tetragonal ZnBa₃As₂O in P4/mmm, No. 123, under 1 GPa; HSE06; calculated band gap: 1.03 eV
InBi2 in P6/mmm; optB88-vdW; density of states within about 0.2 eV of the Fermi level: 0.526 states/eV per atom
rhombohedral Fe₄Ti₃Mg in R3̄m, No. 166; EAM (force field); elastic constant C44: 42.76 GPa; Poisson's ratio (Hill average): 0.342; longitudinal speed of sound in a polycrystal: 6.096 km/s; transverse speed of sound in a polycrystal: 2.991 km/s; elastic Debye temperature: 407.6 K
tetragonal TlCs₂Cl₅ in I4mm, No. 107; HSE06; volume: 38.6 Å³/atom [experimental value: TlCs2Cl5 (Pnma): volume = 32.49 Å³/atom (diffraction)]
rhombohedral Mo₂NbTiO₆ in R3, No. 146, under 2.5 GPa; r²SCAN; density of states within about 0.2 eV of the Fermi level: 0.220 states/eV per atom; spin polarisation near the Fermi level: -85.98 %; largest spin moment on one atom: 1.814 μB
orthorhombic ZrHfS₂ in Pmma, No. 51; GGA-PBEsol; calculated band gap: 0.00 eV
RbYBiH in R3m; PET-OMAD-S (machine-learned potential); elastic constant C44: 6.42 GPa; Poisson's ratio (Hill average): 0.287; longitudinal speed of sound in a polycrystal: 2.392 km/s; transverse speed of sound in a polycrystal: 1.308 km/s; elastic Debye temperature: 131.3 K
orthorhombic SeO₃ in Cmcm, No. 63, under 4 GPa; OFR2; electron effective mass: 0.56 m_e
rhombohedral In₄NPSb₂ in R3m, No. 160, +3% equibiaxial strain in (0001); r²SCAN; density of states within about 0.2 eV of the Fermi level: 0.119 states/eV per atom; energy relative to the unstrained cell: 13.81 meV/atom; mean in-plane stress, positive in tension: 2.664 GPa
trigonal GaScN₂ in P3m1, No. 156, under 1.5 GPa; GW (G0W0@PBE); calculated smallest direct gap: 3.249 eV
trigonal SnZn₂Pt₃ in P3̄m1, No. 164; GGA-PBEsol; density: 15.00 g/cm³; mean distance to the nearest neighbour: 2.635 Å; lattice constant a: 4.380 Å; lattice constant c: 5.561 Å; mean distance from the Pt site to its first shell of neighbours: 2.873 Å
RuAg2O2F4 in C2/m; LDA; calculated smallest direct gap: 0.666 eV
hexagonal PdLaP in P6₃/mmc, No. 194; r²SCAN; volume: 21.1 Å³/atom
triclinic H₃CdSBr₃ in P1, No. 1, fixed H₃CdSI₃ cell; r2SCAN+D3(BJ); electron effective mass: 0.40 m_e
Ru2ZnGa in I4/mmm; SCAN+rVV10 (remark: doubtful: it includes the strain energy of another functional's geometry); formation energy: 0.02 eV/atom
trigonal Ag₇Cu₂ in P3̄1m, No. 162, under 12 GPa; r²SCAN; change in volume: -8.172 %
triclinic C₂₄H₂₂N₂O₄ in P1̄, No. 2; TM; calculated smallest direct gap: 1.998 eV
hexagonal GaFe₂La in P6₃/mmc, No. 194, fixed LaFe₂Si cell; GGA-PBEsol; density of states within about 0.2 eV of the Fermi level: 0.745 states/eV per atom; spin polarisation near the Fermi level: 31.62 %; shear modulus (Hill average): 43.11 GPa; Young's modulus (Hill average): 115.8 GPa; elastic constant C11: 276.6 GPa; elastic constant C12: 130.2 GPa
triclinic PbZnCu₂S₂Se₂ in P1, No. 1; GGA-PBEsol; formation energy: -0.34 eV/atom
monoclinic AlTa₅ in C2/m, No. 12, under 6 GPa; LDA; density of states within about 0.2 eV of the Fermi level: 0.818 states/eV per atom
C10H8Cl2F2N2Pt in P-1, at 1.5 GPa; PET-OMAD-S+D3(BJ) (machine-learned potential); lowest optical phonon at the zone centre (negative if imaginary): 70.24 cm⁻¹
trigonal Sn₃ZrS₆Te₂ in P3m1, No. 156; PET-MAD-S 1.6 (machine-learned potential) (remark: doubtful: it includes the strain energy of another functional's geometry); formation energy: -0.67 eV/atom
HgTe in P3221, -3.6% uniaxial strain along [0001]; r²SCAN; calculated band gap: 0.88 eV [experimental value: unstrained HgTe (phase not stated): band gap = 0.0 eV (zero-gap material)]
tetragonal Al₃Ni₄Ti in I4/mmm, No. 139, fixed TiNi₄In₃ cell; GGA-PBEsol; density of states within about 0.2 eV of the Fermi level: 0.513 states/eV per atom